crystal; symmetry; case; method; result; measured
V3Se4; C2/m; -; PBEsol; cell volume per atom 17 Å³ per atom; volume = 18.24 Å³/atom (diffraction)
chalcopyrite GaAgSe2; -; -; PET-OMat-S (machine-learned potential); cell volume per atom 26 Å³ per atom; volume = 24.26 Å³/atom (diffraction)
rock-salt LaP; Fm-3m; -; RPBE; cell volume per atom 28 Å³ per atom; volume = 27.18 Å³/atom (diffraction)
α-LiH2N; I-4; at 6 GPa; AM05; me* 0.58 m_0; -
WC-type MoN; P-6m2, no. 187; -; PBE; "DOS near EF (about ±0.2 eV) 0.562 states/eV per atom; mean Fermi speed 6.111 10⁵ m/s; modulus of rigidity (Hill average) 170.3 GPa; Hill-averaged Young's modulus 439.1 GPa; elastic tensor component C11 603.6 GPa; elastic tensor component C12 173.7 GPa"; MoN (P63mc): shear modulus = 190 GPa (ultrasonic sound velocities)
ZnSn3O4; Pmm2, no. 25; (001) plane strained biaxially by -1.5%; HSE06@PBE; theoretical lowest direct band-gap energy E_dir 2.179 eV; -
GePtS2Se2; P3m1, no. 156; (0001) plane strained biaxially by -1.5%; PBE+D3(BJ); "energy relative to the unstrained structure 4.600 meV per atom; ⟨σ∥⟩ (tension positive) -2.403 GPa"; -
In2Pt3; P63/mmc, no. 194; -0.75% uniaxial strain parallel to [0001]; PET-OMAD-S (machine-learned potential); "energy relative to the unstrained structure 0.491 meV per atom; stress along the uniaxial loading direction (positive for tension) -1.199 GPa"; -